Within r2SCAN, NbNi2Ga in P4/mmm, no. 123 is found to have a room-temperature resistivity of 12.9 micro-ohm cm.
NaBO2 in Cmc21, no. 36 (uniaxial strain ε = +3% along [010]) was studied in PBEsol, where its lowest optical phonon frequency at Γ (imaginary shown as negative) equals 63.37 cm⁻¹.
Within SevenNet-l3i5 (machine-learned potential), Pd6GeSi2 in P-6, no. 174 is found to have a stiffness matrix element C44 of 58.01 GPa, an isotropic Poisson ratio (VRH) of 0.393, a polycrystalline longitudinal sound velocity of 4.807 km s⁻¹, an aggregate shear-wave velocity V_S of 2.021 km s⁻¹ and a Debye temperature (elastic) of 276.7 K.
Within TASK, Mg4CdS5 in I-4m2, no. 119 (remark: doubtful) is found to have a directional harmonic mean hole mass ⟨1/m_h*⟩⁻¹ of 1.023 m₀.
PdNiBr6 in R-3, no. 148 was studied in r2SCAN (remark: not the ground state), where its net spin moment equals 0.25 Bohr magnetons per atom.
Within r2SCAN, SrPtSiGe2 in Fmm2, no. 42 is found to have an average volume per atom of 19.8 Å^3/atom.
Na2HgCl4 in Cmmm, no. 65 was studied in GW (G0W0@HSE06), where its calculated energy band gap equals 5.14 eV.
NaLi2VS2Se2 in Cmm2, no. 35 was studied in HSE06 (remark: doubtful: it includes the strain energy of another functional's geometry), where its ΔE_f equals -1.13 eV/atom.
Within PBEsol, Ir2Pt in Immm, no. 71 (remark: without LO-TO splitting) is found to have a highest-frequency Γ mode without LO–TO splitting of 170 cm⁻¹.
Within HSE06, Sr3PBr3 in Pm-3m, no. 221 is found to have a bulk modulus B_0 of 33 GPa.
FrRbK2OI2 in I4mm, no. 107 was studied in r²SCAN+D3(BJ)-ATM, where its lowest optical phonon frequency at Γ (imaginary shown as negative) equals 30.71 cm⁻¹, its ε_∞ (isotropic average) equals 2.934 and its polarization-averaged long-wavelength refractive index equals 1.713.
Within HSE06, RbBe2F5 in C2, no. 5 ([001], [010] shear strain component = +4.5%) is found to have a calculated E_g^dir of 9.316 eV, a ΔE vs. the undeformed cell of 1.074 meV/atom and a τ_shear of 0.526 GPa.
Within HSE06, Ga3As2Sb in Cm, no. 8 is found to have an average volume per atom of 24.9 Å^3/atom.
Ba4Cu2AsP in P2/m, no. 10 was studied in PET-MAD-S 1.6 (machine-learned potential), where its shear modulus (VRH average) equals 13.61 GPa, its E_VRH equals 34.34 GPa, its isotropic Poisson ratio (VRH) equals 0.261, its polycrystalline longitudinal sound velocity equals 3.069 km s⁻¹, its aggregate shear-wave velocity V_S equals 1.744 km s⁻¹ and its Debye temperature (elastic) equals 174.4 K.
Within SevenNet-l3i5+D3(BJ) (machine-learned potential), CaMg3O2S2 in C2, no. 5 is found to have a lowest optical phonon frequency at Γ (imaginary shown as negative) of 128.4 cm⁻¹.
Mg2CdZnTe4 in P-4m2 (+3% biaxial strain in the (110) plane) was studied in LDA+U (remark: doubtful), where its ε_∞ (isotropic average) equals 7.186 and its polarization-averaged long-wavelength refractive index equals 2.681.
Within r²SCAN+D3(BJ), AgGeSeS2 in C2/m, no. 12 is found to have a cell parameter a of 13.12 Å, a unit cell dimension b of 3.542 Å, a cell length c of 9.921 Å, a theoretical density of 4.669 g/cc, an average nearest-neighbor distance of 2.306 Å and an interaxial angle β in the conventional cell of 93.42 degrees.
HfO2 in P42/nmc, no. 137 ((110) biaxial strain, ε = -1.5%) was studied in r2SCAN, where its ΔE vs. the undeformed cell equals 7.839 meV/atom and its mean biaxial stress (tension positive) equals -7.455 GPa.
Within r²SCAN+SOC, GaAl3P2As2 in R3m is found to have a ΔE_f of -0.63 eV/atom.
Co3Cu in P4/mmm was studied in mBEEF, where its mean density of states in a window of roughly ±0.2 eV centred on E_F equals 0.734 states/eV per atom, its average electron speed at the Fermi level equals 3.635 10⁵ m/s, its spin polarization P close to the Fermi level equals -62.17 % and its largest local spin magnetic moment μ_spin equals 1.841 Bohr magnetons.
In4NAs3 in Amm2, no. 38 ((001) biaxial strain, ε = -0.75%) was studied in MACE-MPA-0 (machine-learned potential), where its average volume per atom equals 25.4 Å^3/atom.
Ba6AlGaO10 in I-42m, no. 121 was studied in MACE-MPA-0 (machine-learned potential), where its shear modulus (VRH average) equals 19.14 GPa, its E_VRH equals 52.28 GPa, its highest Γ-point phonon frequency of the simulation cell equals 613.0 cm⁻¹, its Ba3AlO5–Ba3GaO5 mixing energy (I4/mcm endmembers as reference) equals 1.470 meV/atom, its isotropic Poisson ratio (VRH) equals 0.366 and its polycrystalline longitudinal sound velocity equals 4.029 km s⁻¹.
Within PBEsol, CuAgCl2 in P-4m2, no. 115 is found to have a ΔE_f of -0.41 eV/atom.
Within LDA, Pb3SnS2Se2 in Cmmm, no. 65 (external pressure of 4 GPa) (remark: without LO-TO splitting) is found to have a highest-frequency Γ mode without LO–TO splitting of 236 cm⁻¹.
Within SG4, IrPtSn4 in P4/mmm (+0.8% biaxial strain in the (001) plane) (remark: without LO-TO splitting) is found to have a highest-frequency Γ mode without LO–TO splitting of 193 cm⁻¹.
Bi2S3 in R-3c, no. 167 was studied in HSE06, where its average volume per atom equals 27.8 Å^3/atom. In experiments on Bi2S3 (Pnma), the volume is 25.36 Å³/atom (diffraction).
SnPbSi2Te6 in P312 was studied in HSE06 (remark: doubtful: it includes the strain energy of another functional's geometry), where its SnSiTe3–PbSiTe3 mixing energy (P-31m endmembers as reference) equals -29.82 meV/atom.
Within PBEsol, CdAlSbSe in R3m, no. 160 (constrained to the CdAlSbS lattice) (remark: doubtful) is found to have an ε_∞ (isotropic average) of 9.405 and a polarization-averaged long-wavelength refractive index of 3.067.
Within PBEsol, MgCd2F6 in P-31m, no. 162 is found to have an electron effective mass m* of 0.47 m₀.
VCu3 in Pm-3m, no. 221 (constrained to the VIr3 lattice) was studied in WC, where its mean density of states in a window of roughly ±0.2 eV centred on E_F equals 0.657 states/eV per atom, its average electron speed at the Fermi level equals 3.673 10⁵ m/s, its spin polarization P close to the Fermi level equals -3.46 % and its largest local spin magnetic moment μ_spin equals 2.152 Bohr magnetons.
Within r2SCAN, Ca3SnSe4 in Pm-3m is found to have an electron effective mass m* of 0.07 m₀.
Within PBEsol+D3(BJ), Ga5P3As2 in I-4m2, no. 119 (constrained to the In5P3As2 lattice) is found to have a calculated energy band gap of 0.00 eV. In experiments on unstrained GaAs0.4P0.6 (alloy, F-43m), the band gap is 2.1 eV (300 K).